First-principles data

DFT-PBE run on delafossite CuInO2 (space group R-3m), (10-10) surface, t_film = 5.8 Å finished: surface formation energy = 1.16 J/m²
DFT-r2SCAN run on As2In4NP (space group P1), substitutional germanium on the nitrogen site (Ge_{N}), on 1 of 4 sublattice sites (remark: doubtful: the average over energy may be far from the value at the Fermi level itself, and can even change the other way) finished: mean density of states in a window of roughly ±0.4 eV centred on EF = 0.149 states/eV per atom
DFT-r2SCAN run on TiPdSi2 (space group Pmc21), neutral Ti vacancy, 32-atom cell, from the pure elements finished: ΔEf = 1.63 eV
DFT-r2SCAN run on ordered GaAs0.25Sb0.75 (space group Cm), (010) surface, t_film = 6.4 Å finished: ⟨dNN⟩ = 2.550 angstrom, film thickness t from the outermost nuclear positions = 4.894 angstrom, closest atom–atom distance = 2.429 angstrom
DFT-PBEsol run on GaO3V (space group R32) finished: ρ_calc = 5.704 g/cm³, ⟨dNN⟩ = 1.948 angstrom, a-axis length = 5.033 angstrom, lattice parameter c = 13.43 angstrom, average bond length from Ga to its 6 closest atoms = 2.009 angstrom
MACE-MPA-0 (machine-learned potential) run on PdS3Ta2Te3, atomically thin sheet finished: ΔEf = -0.59 eV per atom
MACE-MPA-0 (machine-learned potential) run on HfZr3O8 (space group P1) finished: bulk elastic modulus = 200 GPa
DFT-r2SCAN run on B20 AuBe, neutral beryllium-on-gold antisite defect (Be_{Au}), periodic cell with 32 atoms finished: average nearest-neighbor outward relaxation at the defect site = 0.029 angstrom, largest atomic shift in the host crystal = 0.166 angstrom
DFT-PBE run on O9Pb3TiZr2 (space group Cm) finished: a-axis length = 10.26 angstrom, unit cell dimension b = 5.826 angstrom, lattice parameter c = 7.172 angstrom, ρ_calc = 7.715 g/cm³, ⟨dNN⟩ = 2.081 angstrom, β (conventional cell) = 90.77 degrees
DFT-PBE run on BiF6Li (space group R-3), neutral lithium monovacancy (V_{Li}), periodic cell with 32 atoms finished: total spin moment per cell = 1 Bohr magnetons, maximum atom-resolved spin moment = 0.093 Bohr magnetons
SevenNet-l3i5+D3(BJ) (machine-learned potential) run on Al2Ga3N6Sc (space group Cm) finished: Voigt–Reuss–Hill shear modulus = 79.62 GPa, Young's modulus (Voigt–Reuss–Hill average) = 207.6 GPa, polycrystalline Poisson's ratio ν (Hill average) = 0.303
DFT-PBE run on CuInSSe (space group Cc), (010) surface, 4.1 Å film finished: E_vac − E_VBM = 5.38 eV
DFT-PBEsol run on Ca3MnO4 (space group C2/m), (010) surface, t_film = 8.3 Å finished: surface formation energy = 1.35 J/m²
DFT-PBEsol run on HfN3Zr2 (space group C2/m), (010) surface, t_film = 4.8 Å finished: ⟨dNN⟩ = 2.204 angstrom, film thickness t from the outermost nuclear positions = 3.090 angstrom, closest atom–atom distance = 2.160 angstrom
DFT-PBE run on SnSi (space group Pmma), Ga substituting for Si, 12.5% Ga finished: a-axis length = 4.084 angstrom, unit cell dimension b = 4.347 angstrom, lattice parameter c = 6.271 angstrom, average distance from the impurity site to the 4 nearest atoms = 2.525 angstrom, volumetric strain based on volume per atom = 0.488 %
DFT-r2SCAN run on ordered In0.75Ga0.25P0.25Sb0.75 (space group Pmm2), neutral gallium monovacancy (V_{Ga}), 32-atom supercell, elemental reference states (remark: doubtful: it includes the strain energy of another functional's geometry) finished: ΔEf = 2.44 eV
DFT-PBE run on FeSb2 (space group Pnnm), (010) surface, 13.0 Å film finished: total magnetic moment per atom = 0.43 μB/atom
DFT-PBEsol run on antifluorite Mg2Sn, (111) surface, t_film = 7.9 Å finished: E_vac − E_CBM = 3.16 eV
DFT-PBEsol run on PtPdGe2 (space group Pmc21), (010) surface, 18.5 Å film finished: ⟨dNN⟩ = 2.470 angstrom, film thickness t from the outermost nuclear positions = 17.12 angstrom, closest atom–atom distance = 2.431 angstrom
DFT-PBEsol run on ordered In0.625Al0.375As0.125P0.125Sb0.75 (space group Pm) finished: bulk elastic modulus = 49 GPa
HSE06@PBE run on ε-GaSe, atomically thin sheet, 3 layers thick finished: E_vac − E_VBM = 5.67 eV; vs expt.: GaSe (P-6m2): ionisation energy = 5.4 eV (ultraviolet photoemission in ultrahigh vacuum)
DFT (LDA) run on ordered Ga0.4Al0.6P0.4As0.6 (space group Cm), neutral arsenic monovacancy (V_{As}) (site 2 of 3), periodic cell with 30 atoms (remark: doubtful: the moment doesn't fit the electron count, so bands are partly filled on this k-mesh) finished: total spin moment per cell = 0.878 Bohr magnetons, maximum atom-resolved spin moment = 0.328 Bohr magnetons
PET-OMat-S (machine-learned potential) run on CrGeTe3, neutral tellurium-on-chromium antisite defect (Te_{Cr}) in a sheet, 30-atom supercell, elemental reference states finished: ΔEf = 1.15 eV
PBE0+D3(BJ)-ATM run on AlN (space group Fm-3m) finished: calculated max. energy gap near EF = 6.793 eV, calculated energy separation between the highest filled and lowest empty states = 6.793 eV; vs expt.: AlN (hexagonal): band gap = 6.2 eV (300 K, direct)
DFT-PBE run on ordered ZnS0.5Se0.5 (space group P3m1), (11-20) surface, t_film = 5.9 Å finished: surface formation energy = 0.35 J/m²
HSE06@PBE run on CsMgF3 (space group Pm-3m), In substituting for Mg, 12.5% In finished: calculated max. energy gap near EF = 4.475 eV, calculated energy separation between the highest filled and lowest empty states = 1.371 eV, total spin moment per cell = 1 Bohr magnetons, maximum atom-resolved spin moment = 0.335 Bohr magnetons
WC run on HfSiTa (space group Fmmm), (110) surface, t_film = 4.5 Å (remark: doubtful: it includes the strain energy of another functional's geometry) finished: surface formation energy = 2.49 J/m²
DFT-PBEsol run on WC-type NTa, (11-20) surface, t_film = 13.2 Å finished: E_vac − EF = 4.51 eV; vs expt.: NTa (phase not stated): work function = 4.3 eV (film, approximate, gate metal)
DFT (LDA) run on Cu2Sb (space group P4/nmm), (001) surface, t_film = 18.4 Å finished: E_vac − EF = 4.68 eV
DFT (LDA) run on ordered PbS0.5Se0.5 (space group C2/m), (010) surface, t_film = 8.4 Å finished: surface formation energy = 0.45 J/m²
PBE+D3(BJ) run on GaSbSe2Te (space group R3m) finished: mean atomic volume = 25.1 Å^3/atom
LAK run on Rh3Ru (space group Imm2) (remark: doubtful: it includes the strain energy of another functional's geometry) finished: ΔH_mix from the P63/mmc end members Ru and Rh = 16.80 meV per atom